DFT results

r2SCAN shifted to the HSE06 gap predicts that In$_{2}$O$_{8}$PaV in Cmmm has an index of refraction along a at a wavelength of 589 nm of 2.53, a n$_{b}$(589 nm) of 2.24 and a refractive index n in the crystallographic c direction at λ = 589 nm of 2.59.
r2SCAN gives AgCaPdSr in F$\bar{4}$3m a volume per atom of 25 Å³/atom.
r2SCAN gives MnRh2Zn in Fm-3m a plasma energy of 4.33 eV, a root-mean-square Fermi velocity of 4.13 ×10⁵ m/s and a ρ$_{0λ}$ product of 11.6 ×10⁻¹⁶ Ω m².
r2SCAN gives Ca3Ni3In in Cmcm a ρ × λ (worst axis) of 29.1 ×10⁻¹⁶ Ω m².
r2SCAN+U shifted to the HSE06 gap gives Na2MnFeF7 in Imma an index of refraction along a at a wavelength of 589 nm of 1.69, a n$_{b}$(589 nm) of 1.73 and a refractive index n in the crystallographic c direction at λ = 589 nm of 1.60.
r2SCAN+rVV10 gives I$_{6}$InK$_{3}$Rb$_{2}$ in C2/m an electron effective mass along the b axis of 0.33 m_e, an electron effective mass along c of 1.1 m_e and a m$_{e}$* (⊥ bc) of 43 m_e.
r2SCAN+rVV10 predicts that C10H10ClN3O2S in Cc has a NN H–N separation of 1.02 Å, a NN C–H separation of 1.08 Å, a NN C–N separation of 1.33 Å, a smallest carbon–carbon separation d$_{min}$ of 1.39 Å, a NN O–S separation of 1.44 Å and a NN C–Cl separation of 1.69 Å.
r2SCAN predicts that AuCo$_{2}$Zn$_{3}$ in Cmmm (remark: metallic, and in good metals electrons carry most of the heat) has a B/G of 2.63, a longitudinal wave speed c$_{L}$ of 4.52 km s⁻¹, a shear-wave speed c$_{s}$ of 2.27 km s⁻¹, an average sound velocity of 2.55 km s⁻¹, a characteristic Debye temperature Θ of 320 K and a lower limit of lattice thermal conductivity of 0.90 W/(m·K).
r2SCAN+U shifted to the HSE06 gap gives AsCNa$_{3}$NiO$_{7}$ in P2$_{1}$/m a n$_{∞}$ of 1.64, an optical permittivity ε$_{opt}$ of 2.70, a refractive index n (λ = 589 nm) of 1.66, an optical anisotropy Δn in the long-wavelength limit of 0.081, a birefringence at 589 nm of 0.085 and a ν$_{d}$ of 48.
r2SCAN+rVV10 gives MnSe$_{4}$Sn in P2/m an elastic stiffness constant C$_{46}$ of -0.3 GPa.
r2SCAN+rVV10 predicts that Br$_{2}$CdGa$_{2}$I$_{2}$ in C2/m has a magnitude of e²qQ/h at the Br site of 87.7 MHz and a Br NQR frequency ν$_{NQR}$ (highest line) of 43.9 MHz.
r2SCAN gives Co$_{3}$La$_{2}$RuSi$_{4}$ in P$\bar{4}$m2 a ρ × λ (worst axis) of 18.2 ×10⁻¹⁶ Ω m² and a current spin polarisation P of 19 %.
r2SCAN+U predicts that RbMn3(CO3)4 in R32 has a net magnetic moment μ of 0.7 μB/atom.
r2SCAN gives Ca$_{5}$MgSr$_{6}$ in Immm a NN Sr–Mg separation of 3.70 Å, a NN Sr–Ca separation of 3.93 Å and a smallest calcium–calcium separation d$_{min}$ of 4.04 Å.
r2SCAN predicts that B$_{5}$Ca$_{2}$ in C2/c has an intensity reflection coefficient at 450 nm of 35 %, an intensity reflection coefficient at 550 nm of 37 %, an intensity reflection coefficient at 633 nm of 37 % and an intensity reflection coefficient at 650 nm of 36 %.
r2SCAN predicts that RuSbS in P21/c has an elastic stiffness constant C$_{44}$ of 86.1 GPa, an elastic stiffness constant C$_{55}$ of 85.9 GPa, an elastic stiffness constant C$_{66}$ of 106 GPa, an elastic stiffness constant C$_{15}$ of 16.8 GPa, an elastic stiffness constant C$_{25}$ of -17.6 GPa and an elastic stiffness constant C$_{35}$ of -8.3 GPa.
r2SCAN+rVV10 predicts that Cs2AgAcCl6 in Fm-3m has an electron effective mass for density of states calculations of 0.38 m_e, an effective DOS N$_{c}$ (T = 300 K) of 6e+18 per cm³, an energy distance from the lowest conduction band to the next of 0.73 eV, an effective mass of holes of 1.1 m_e, an effective hole mass for density of states calculations of 8.7 m_e and an effective density of states in the valence band at 300 K of 6.4e+20 per cm³.
r2SCAN+U gives Fe5(PO4)4 in P-1 a rigidity modulus of 43.6 GPa, a Young's modulus (Y) of 111 GPa, a Poisson's coefficient ν of 0.27, a density of 3.59 g/cm^3, a bulk modulus (K) of 73.0 GPa and a universal anisotropy index A^U of 0.68.
r2SCAN predicts that Co$_{2}$GeLaP in I4mm has a wavelength of the dip in R(λ) of 540 nm and a R$_{min}$ at the reflectivity dip of 38 %.
r2SCAN+U gives CdCo$_{4}$O$_{8}$ in C2/m a formation enthalpy of -1.1 eV/atom.
r2SCAN+rVV10 gives Bi$_{2}$Se$_{6}$Tl$_{3}$Tm in C2/m an average partial charge on thallium by Bader partitioning of 0.56 e, an average partial charge on thulium by Bader partitioning of 1.89 e, an average partial charge on bismuth by Bader partitioning of 1.16 e and an average partial charge on selenium by Bader partitioning of -0.98 e.
r2SCAN gives GdSi in Pnma a volume per atom of 22 Å³/atom. Measurements on it find a volume of 22.12 Å³/atom (diffraction).
r2SCAN+rVV10 predicts that Br$_{8}$In$_{3}$K$_{3}$Pb in R$\bar{3}$m has a valence-band separation E$_{v1}$ − E$_{v2}$ of 0.00 eV.
r2SCAN predicts that AgCu$_{2}$Y$_{6}$ in Immm has a spectral width of the hyperbolic regime of 0.00 eV and a ⟨ε$_{2}$^inter⟩ (800–2500 nm) of 39.
HSE06 gives Hf$_{2}$N$_{6}$Na$_{3}$Np in C2/m a calculated smallest direct gap of 2.07 eV, a calculated E$_{g}$ (with SOC) of 1.88 eV and a calculated min. direct gap (incl. SOC) of 1.96 eV.
r2SCAN predicts that Ti6RhSn2 in P-62m has a formation enthalpy of -0.4 eV/atom.
r2SCAN shifted to the HSE06 gap gives KBa3BiO6 in R-3c an ordinary-ray index of refraction at a wavelength of 589 nm of 2.03 and a refractive index n in the crystallographic c direction at λ = 589 nm of 2.01.
r2SCAN gives AsPRu in P2/m a hole effective mass at 5° from [10$\bar{1}$] of 0.18 m_e, a m$_{h}$* along b of 0.29 m_e and a hole effective mass at 3° from [101] of 0.49 m_e.
r2SCAN gives PtSc$_{2}$Zn$_{16}$ in R3m an abs. cross section per particle volume (small sphere in water, 400–700 nm) of 12 μm²/μm³ and an abs. cross section per particle volume (small sphere in water, 700–1350 nm) of 5.0 μm²/μm³.
r2SCAN gives Pt$_{4}$Si$_{4}$Sr in I4/m a calculated E$_{g}$ (with SOC) of 0.00 eV.
r2SCAN gives GaNiPtTi in F$\bar{4}$3m an abs. cross section per particle volume (small sphere in water, 400–700 nm) of 10 μm²/μm³ and an abs. cross section per particle volume (small sphere in water, 700–1350 nm) of 6.6 μm²/μm³.
r2SCAN+rVV10 gives AgAtCl$_{2}$ in C2/m a valence-band separation E$_{v1}$ − E$_{v2}$ of 0.46 eV.